Simulation summary

According to r2SCAN+rVV10, CsSn7Se14 [R-3] has a mean atomic volume of 36.1 A^3/atom.
At the r2SCAN+rVV10 level, BaNiGeO [P4/nmm] shows a mean atomic volume of 17.6 A^3/atom.
In the lab, Zr2Ni2Sn (P4/mbm) shows a volume of 17.05 Å³/atom (diffraction). According to r2SCAN meta-GGA, Zr2Ni2Sn [No. 127] has a mean atomic volume of 17.1 A^3/atom.
According to r2SCAN meta-GGA, NaLiBa2B12Se2 [No. 12] has a mean atomic volume of 13.8 A^3/atom.
At the r2SCAN meta-GGA level, Mg2Pd6B [No. 186] shows a mean atomic volume of 14.6 A^3/atom.
At the HSE06 hybrid DFT level, Sr2AgAlAs2Se [R3m] shows a mean atomic volume of 25.8 A^3/atom.
At the r2SCAN meta-GGA level, Rh4Pd2Pt [No. 166] shows a mean atomic volume of 14.3 A^3/atom.
According to r2SCAN+rVV10, Tm16BiTe26 [No. 12] has a mean atomic volume of 33.5 A^3/atom.
According to r2SCAN meta-GGA, BeGeB2N4 [No. 82] has a mean atomic volume of 7.4 A^3/atom.
At the r2SCAN+rVV10 level, Na3Pr2YO6 [No. 70] shows a mean atomic volume of 14.8 A^3/atom.
According to r2SCANh, La16TbIr15O48 [No. 1] has a mean atomic volume of 12.8 A^3/atom.
At the r2SCAN+rVV10 level, CsLi3Si4O10 [No. 12] shows a mean atomic volume of 13.8 A^3/atom.